Simulation summary

MnSe (space group P63/mmc) by r2SCAN (remark: not the ground state; doubtful: it relaxed to a cell whose proportions differ from the given one's by over 8%) -> V/N 20.7 Å^3/atom; vs experiment: MnSe (P63mc): volume 24.70 Å³/atom (diffraction)
AlAg (space group C2/m), +0.5% biaxial strain in the (100) plane by EAM (force field) -> V/N 16.8 Å^3/atom; vs experiment: unstrained AlAg (R-3m): volume 17.18 Å³/atom (diffraction)
In8P6AsSb (space group Cm) by PBE -> V/N 28.0 Å^3/atom
α-TiO (space group C2/m), biaxially strained by -1% in the (001) plane by r2SCAN -> V/N 10.6 Å^3/atom; vs experiment: unstrained TiO (C2/m): volume 10.80 Å³/atom (diffraction)
V2W3N5 (space group P-6m2) by PET-MAD-S 1.6 (machine-learned potential) -> V/N 9.5 Å^3/atom
GeS2 (space group I-42d) by optB88-vdW (remark: doubtful: it relaxed to a cell whose proportions differ from the given one's by over 8%) -> V/N 23.6 Å^3/atom; vs experiment: volume 22.88 Å³/atom (diffraction)
AuInSe2 (space group P3m1) by PBEsol -> V/N 27.6 Å^3/atom
ordered Sn0.1Si0.4Ge0.5 (space group R3m) by PBEsol -> V/N 22.6 Å^3/atom
Pt5RuGe2Si (space group Pm), biaxially strained by -1% in the (100) plane by PET-OMat-S (machine-learned potential) -> V/N 15.4 Å^3/atom
TiMo3CN3 (space group P3m1) by LDA -> V/N 9.7 Å^3/atom
Ga2NP (space group P-4m2) by r2SCAN+rVV10 -> V/N 15.4 Å^3/atom
Cd5SSe2Te2 (space group R3m) by Stillinger-Weber (force field) -> V/N 29.5 Å^3/atom
BNO4 (space group I-4) by SevenNet-0+D3(BJ) (machine-learned potential) -> V/N 8.5 Å^3/atom
LiPtO6Cl (space group P312) by PBEsol+U -> V/N 10.5 Å^3/atom
Ba3ZnP2S (space group P4/mmm) by PBE -> V/N 33.7 Å^3/atom
InCuO (space group C2/c), P = 4 GPa by r2SCAN -> V/N 16.8 Å^3/atom
HfTaC2 (space group Cm), -1% biaxial strain in the (001) plane by MACE-MPA-0 (machine-learned potential) -> V/N 11.6 Å^3/atom
WTiO4 (space group Cmmm), -1% uniaxial strain along [100] by PET-OMAD-S (machine-learned potential) -> V/N 10.7 Å^3/atom
TiTaSi2 (space group P-6m2), biaxially strained by -3.6% in the (010) plane by LDA -> V/N 14.9 Å^3/atom
TiNiSi (space group F-43m), +1.6% uniaxial strain along [111] by PBE -> V/N 14.6 Å^3/atom; vs experiment: unstrained TiNiSi (Pnma): volume 13.19 Å³/atom (diffraction)
SnGe3Se3Te (space group P4/mmm) by PBEsol -> V/N 24.0 Å^3/atom
Ba2NbTiO6 (space group P4/mmm), -2% biaxial strain in the (110) plane by PET-OMAD-S (machine-learned potential) -> V/N 12.8 Å^3/atom
SrFe2ZrO6 (space group P4/mmm), P = 8 GPa by MACE-MPA-0 (machine-learned potential) -> V/N 11.1 Å^3/atom
ZnCdHg2S2Te2 (space group P3m1), biaxially strained by +1% in the (0001) plane by PET-OMat-S (machine-learned potential) -> V/N 30.2 Å^3/atom
CsCl-type PbTe by MACE-MPA-0 (machine-learned potential) -> V/N 32.0 Å^3/atom; vs experiment: PbTe (Fm-3m): volume 33.73 Å³/atom (diffraction)
SrAl2Si2 (space group P-3m1), +1.5% biaxial strain in the (0001) plane by PET-MAD-S 1.6 (machine-learned potential) -> V/N 23.2 Å^3/atom
ordered Ta0.2Nb0.8N (space group C2/m), P = 5 GPa by optB88-vdW -> V/N 10.8 Å^3/atom
SrTiO3 (space group P4mm), P = 20 GPa by PBE+SOC -> V/N 11.1 Å^3/atom; vs experiment: SrTiO3 (Pm-3m) at ambient pressure: volume 11.85 Å³/atom (diffraction)
Be3CdO4 (space group Amm2) by PBE -> V/N 9.7 Å^3/atom
Sn4SSe5Te2 (space group P3m1), +3% biaxial strain in the (0001) plane by PBE+D3 -> V/N 27.6 Å^3/atom
chalcopyrite CuInS2 (space group I-42d) by PW91 -> V/N 21.8 Å^3/atom; vs experiment: volume 21.20 Å³/atom (diffraction)
RuNi2AgAl4 (space group R-3m) by PET-OMat-S (machine-learned potential) -> V/N 13.5 Å^3/atom